Computed values

When Al2PAs (P-4m2) is calculated with PET-OMAD-S (machine-learned potential), the Hill shear modulus is 38.87 GPa, the E_VRH is 99.43 GPa, the C11 is 135.1 GPa, the C12 is 33.19 GPa, the C13 is 57.51 GPa and the C33 is 108.7 GPa.

When Ag3Pt (Pm-3m) is calculated with PET-OMAD-S (machine-learned potential), the Hill shear modulus is 43.10 GPa, the E_VRH is 117.6 GPa, the frequency of the highest optical mode at Γ in the computed cell is 187.4 cm-1, the ΔE_mix vs. Fm-3m Pt and Fm-3m Ag is 22.27 meV atom⁻¹, the Hill-averaged Poisson ratio is 0.364 and the isotropic aggregate V_P is 3.882 km s⁻¹.

When CuGaS2 (R-3m) is calculated with MACE-MPA-0 (machine-learned potential), the Hill shear modulus is 19.97 GPa, the E_VRH is 54.76 GPa, the C11 is 93.76 GPa, the C12 is 38.88 GPa, the C13 is 43.72 GPa and the C33 is 257.6 GPa.

We ran PET-OMAD-S (machine-learned potential) on InGaAl2N4 (P-42m) and found that its Hill shear modulus is 87.16 GPa, its E_VRH is 224.0 GPa, its C11 is 252.1 GPa, its C12 is 131.1 GPa, its C13 is 140.5 GPa and its C33 is 233.7 GPa.

We ran DFT-PBEsol on AlInP2 (P-4m2) and found that its Hill shear modulus is 38.20 GPa, its E_VRH is 98.28 GPa, its frequency of the highest optical mode at Γ in the computed cell is 412.3 cm-1, its alloy formation enthalpy from the F-43m parent compounds InP and AlP is 10.75 meV atom⁻¹, its Hill-averaged Poisson ratio is 0.286 and its isotropic aggregate V_P is 5.860 km s⁻¹.

When K3Na5S4 (P-43m) is calculated with DFT-PBEsol (remark: doubtful: the cell is unstable against strain in DFT), the Hill shear modulus is 7.22 GPa, the E_VRH is 19.76 GPa, the Hill-averaged Poisson ratio is 0.369, the isotropic aggregate V_P is 4.325 km s⁻¹, the polycrystalline shear wave velocity is 1.969 km s⁻¹ and the Debye temperature from elastic wave velocities is 220.8 K.

When InAl3Sb2As2 (P-4m2) is calculated with PET-OMAD-S (machine-learned potential), the Hill shear modulus is 28.79 GPa, the E_VRH is 73.29 GPa, the C11 is 99.23 GPa, the C12 is 21.35 GPa, the C13 is 40.76 GPa and the C33 is 79.82 GPa.

When rock-salt SrS (Fm-3m) (P = 2 GPa) is calculated with PET-OMAD-S (machine-learned potential), the Hill shear modulus is 34.41 GPa, the E_VRH is 86.85 GPa, the C11 is 139.7 GPa, the C12 is 21.37 GPa, the C44 is 23.55 GPa and the Hill-averaged Poisson ratio is 0.262.

When cubic BN is calculated with PET-OMAD-S (machine-learned potential), the Hill shear modulus is 336.8 GPa, the E_VRH is 771.9 GPa, the C11 is 707.2 GPa, the C12 is 191.6 GPa, the C44 is 402.9 GPa and the frequency of the highest optical mode at Γ in the computed cell is 1042 cm-1. Experiment gives it a shear modulus of 405 GPa (cubic, polycrystal, 298 K, binderless sintered, grain size 2-12 um), a Young's modulus of 850 GPa (cubic, ceramic, 298 K), a C11 of 820 GPa (cubic (c-BN)), a C12 of 190 GPa (cubic, 298 K) and a C44 of 480 GPa (cubic).

When Li4Br3Cl (Pm-3m) is calculated with DFT-PBEsol, the Hill shear modulus is 19.93 GPa, the E_VRH is 49.01 GPa, the frequency of the highest optical mode at Γ in the computed cell is 240.1 cm-1, the alloy formation enthalpy from the Fm-3m parent compounds LiCl and LiBr is 10.91 meV atom⁻¹, the Hill-averaged Poisson ratio is 0.229 and the isotropic aggregate V_P is 4.137 km s⁻¹.

We ran PET-OMAD-S (machine-learned potential) on Au2Bi (Fd-3m) (at 2 GPa) and found that its Hill shear modulus is 28.20 GPa, its E_VRH is 78.92 GPa, its C11 is 160.8 GPa, its C12 is 115.3 GPa, its C44 is 32.56 GPa and its Hill-averaged Poisson ratio is 0.399.

We ran PET-OMAD-S (machine-learned potential) on ZnTe (R3m) and found that its Hill shear modulus is 23.47 GPa, its E_VRH is 60.73 GPa, its E − E_WZ is -3.57 meV atom⁻¹, its Hill-averaged Poisson ratio is 0.294, its isotropic aggregate V_P is 3.750 km s⁻¹ and its polycrystalline shear wave velocity is 2.025 km s⁻¹. In the lab, ZnTe (F-43m) shows a shear modulus of 23.5 GPa, a Young's modulus of 61.1 GPa, a Poisson's ratio of 0.3 (isotropic average of measured elastic constants) and a longitudinal speed of sound of 3.8 km/s (298 K).

When cubic Li2S is calculated with DFT-PBEsol, the Hill shear modulus is 33.70 GPa, the E_VRH is 80.02 GPa, the C11 is 86.46 GPa, the C12 is 20.73 GPa, the C44 is 34.27 GPa and the frequency of the highest optical mode at Γ in the computed cell is 509.3 cm-1.

When AlB3N4 (P-43m) (+1.12% shear strain between [110] and [001]) is calculated with DFT-PBEsol, the Hill shear modulus is 243.8 GPa, the E_VRH is 581.7 GPa, the strain energy per atom is 0.806 meV atom⁻¹, the stress in shear is 3.315 GPa and the Hill-averaged Poisson ratio is 0.193.

We ran DFT-PBEsol on alpha-GeTe (under biaxial strain of -1.2% in the (0001) plane) and found that its Hill shear modulus is 35.59 GPa, its E_VRH is 85.01 GPa, its C11 is 112.5 GPa, its C12 is 21.95 GPa and its C13 is 27.29 GPa. When unstrained GeTe (R3m) is measured, the shear modulus is 23.4 GPa (ultrasonic pulse-echo time of flight) and the Young's modulus is 50.9 GPa (resonant ultrasound spectroscopy at room temperature).

When RbO3Cl (R3m) is calculated with DFT-PBEsol, the Hill shear modulus is 9.05 GPa, the E_VRH is 22.65 GPa, the C11 is 37.55 GPa, the C12 is 12.37 GPa and the C13 is 11.68 GPa.